## monoclinic Al1 H2 Na3 O9 P2 in C2/m, No. 12
DFT (r2SCAN) results
E_f: -2.36 eV/atom

## cubic tricobalt tetroxide in Fd-3m, No. 227
hybrid DFT (HSE06) results
E_f: -1.46 eV/atom
experiment: formation enthalpy -892 kJ/mol (298 K, thermochemical tables)

## Mg3Cd(O2)F6 in R-3
r2SCAN+rVV10 results
E_f: -2.96 eV/atom

## HfV2O7 in C2/c
DFT (r2SCAN) results
E_f: -2.88 eV/atom

## tetragonal Ag1 Ge1 O6 Sr1 Ta1 in P4/nmm, No. 129
hybrid DFT (HSE06) results
E_f: -2.20 eV/atom

## ZnMo2F12 in R-3
r2SCAN+U+rVV10 results
E_f: -2.61 eV/atom

## monoclinic Cl1 La4 O8 P1 Si2 in P2_1/m, No. 11
DFT (r2SCAN) results
E_f: -3.26 eV/atom

## Na5Fe6O12 in P-1
r2SCAN+U+rVV10 results
E_f: -1.72 eV/atom

## triclinic B1 Ga3 N4 in P1, No. 1
DFT (r2SCAN) results
E_f: -0.63 eV/atom

## cubic Au1 Cu4 Sc1 in F-43m, No. 216
DFT (r2SCAN) results
E_f: -0.33 eV/atom

## orthorhombic Ga2 Ge3 Te1 Zr3 in Pmmn, No. 59
DFT (r2SCAN) results
E_f: -0.69 eV/atom

## tetragonal Al1 Sb2 Ti4 in I4/mcm, No. 140
DFT (r2SCAN) results
E_f: -0.51 eV/atom

## Ni3Ru2Al6 in P-3m1
DFT (r2SCAN) results
E_f: -0.71 eV/atom

## tetragonal Ge4 Ir3 Na4 Ru1 in P-4m2, No. 115
DFT (r2SCAN) results
E_f: -0.36 eV/atom

## cubic Ge4 O4 Pd1 in F-43m, No. 216
r2SCAN+rVV10 results
E_f: -1.01 eV/atom

## tetragonal Ac1 Ag16 Al7 Ga8 Se32 in P-4, No. 81
HSEsol results
E_f: -0.68 eV/atom